First-principles data

BN [Fmm2], pressurized to 2 GPa / DFT (LDA) / wavenumber of the lowest-lying optical phonon at the Brillouin zone centre (negative if imaginary) 742.2 cm^-1
GeSi7 [R3] / DFT (PBEsol) / lattice parameter along the a axis 9.410 Å / c-axis lattice parameter 5.751 Å / density ρ 3.041 g/cm^3 / mean distance to the closest neighbouring atom 2.352 Å / shortest center-to-vertex distance in the Ge coordination polyhedron 2.405 Å / largest Ge–ligand distance in the first coordination shell 2.427 Å
TiSi2 [Fm-3m] / AM05 / mean atomic volume 16.8 A^3/atom; vs experiment: TiSi2 (Fddd): volume 14.14 Å³/atom (diffraction)
Mo2SeTe3 [P3m1], -1.5% isotropic strain within the (0001) plane / PBE+D3(BJ) / (0001) out-of-plane strain 0.689 %
LiNbO3 [Pna21], +1.2% biaxial strain in the (001) plane / MACE-MPA-0+D3(BJ) (machine-learned potential) / E_strain 1.936 meV/atom / mean in-plane stress σ∥ (positive = tensile) 2.401 GPa
Na2TaNbO6 [Fm-3m] / GLLB-SC / conduction-band effective mass 0.53 m_e
NaLiMn4S8 [F-43m], +0.5% isotropic strain within the (110) plane / PET-OMat-S (machine-learned potential) / mean atomic volume 18.7 A^3/atom
GeSiCSn [P3m1], uniaxially strained by -2.4% along [11-20] / DFT (LDA) / mean atomic volume 17.4 A^3/atom
Cu2NiSe3 [P-6m2], pressurized to 6 GPa / rVV10 (remark: doubtful) / mean density of states in a window of roughly ±0.4 eV centred on EF 0.626 states/eV per atom / electron spin polarization in an energy window around EF -10.29 %
Mg2ZnO3 [Immm], +1.5% biaxial strain in the (001) plane / rigid-ion Morse (force field) / E_strain 4.506 meV/atom / mean in-plane stress σ∥ (positive = tensile) 5.038 GPa
NaBiTe2 [P3m1] / DFT (LDA) (remark: doubtful) / conduction-band effective mass 0.47 m_e
HfTaCSi [R3m] / SevenNet-0 (machine-learned potential) (remark: without LO-TO splitting) / highest phonon wavenumber at q = 0 (without LO–TO splitting) 510 cm^-1
ScNbO4 [Pmc21] / MACE-MPA-0 (machine-learned potential) / mean atomic volume 11.5 A^3/atom
Si4GeSn3 [P2] / PET-MAD-S 1.6 (machine-learned potential) / wavenumber of the lowest-lying optical phonon at the Brillouin zone centre (negative if imaginary) 60.06 cm^-1
LiNiP [Pnma] / DFT (PBE) / ΔEf -0.69 eV/atom
Pb3SnTi2O9 [Cmmm] / DFT (LDA) / hole conductivity effective mass (directional harmonic mean) 0.472 m_e